rhombohedral Si$_2$CGe (R3m, no. 160), (11$\bar{2}$0) slab, t$_{film}$ = 6.9 Å; revPBE; work function Φ 4.3 eV
D022 NbAl$_3$, (100) slab, t$_{film}$ = 7.7 Å; r²SCAN; work function Φ 4.3 eV
anatase-type SnO$_2$, (001) slab, t$_{film}$ = 10.4 Å; PBEsol (remark: doubtful: the k-mesh, or the interpolation on it, may be too coarse); work function Φ 6.0 eV [measured: SnO2 (rutile, P42/mnm): work function = 4.9 eV (nominal, varies with doping and surface)]
β-Pt$_2$Si, (10$\bar{1}$0) slab, t$_{film}$ = 5.6 Å; r²SCAN; work function Φ 5.2 eV [measured: Pt2Si (I4/mmm): work function = 5.17 eV (photoemission in ultrahigh vacuum)]
tetragonal MgPb (P4/mmm, no. 123), (110) slab, t$_{film}$ = 10.4 Å; LDA; work function Φ 4.1 eV
hexagonal VSi$_2$, (0001) slab, t$_{film}$ = 8.5 Å; PBEsol; work function Φ 4.1 eV [measured: VSi2 (P6222): work function = 3.2 eV (298 K)]
trigonal Fe$_2$Ni (P$\bar{3}$m1, no. 164), (10$\bar{1}$1) slab, t$_{film}$ = 4.0 Å; PBE; work function Φ 4.6 eV
rhombohedral InSbTe$_3$ (R3m, no. 160), isolated sheet, 3L; PBE+D3(BJ) (remark: doubtful); work function Φ 5.1 eV
monoclinic MoTe$_2$ (P2$_1$/m, no. 11), isolated sheet, 1L nanosheet; r2SCAN+D3(BJ); work function Φ 4.7 eV [measured: MoTe2 (1T' (monoclinic), P21/m): work function = 4.5 eV (film, UPS)]
monoclinic BeHg$_2$Zn (P2$_1$, no. 4), (001) slab, t$_{film}$ = 18.8 Å; PBE+D3(BJ); work function Φ 4.4 eV
Ni2GaBi (Pmc21), (010) surface, 12.0 Å film; PBEsol; work function Φ 4.3 eV
GeIn$_2$Te$_4$, neutral germanium-on-indium antisite defect (GeIn) in a sheet, supercell of 28 atoms; r²SCAN (remark: doubtful); work function Φ 5.4 eV
rhombohedral TiTaC$_2$ (R$\bar{3}$m, no. 166), (11$\bar{2}$0) slab, t$_{film}$ = 6.2 Å; PBEsol; work function Φ 4.1 eV
trigonal Co$_2$NiSi$_6$ (P$\bar{3}$m1, no. 164), (11$\bar{2}$0) slab, t$_{film}$ = 3.8 Å; PBEsol; work function Φ 4.8 eV
rhombohedral Bi (R-3m), (11-20) surface, 11.5 Å film; LDA; work function Φ 4.5 eV [measured: Bi (R-3m): work function = 4.4 eV (average of many determinations)]
Bi$_2$Sb$_2$S$_3$Te$_3$, tin-for-bismuth substitution (SnBi) in a sheet, on 1 of 4 sublattice sites; HSEsol (remark: doubtful); work function Φ 5.3 eV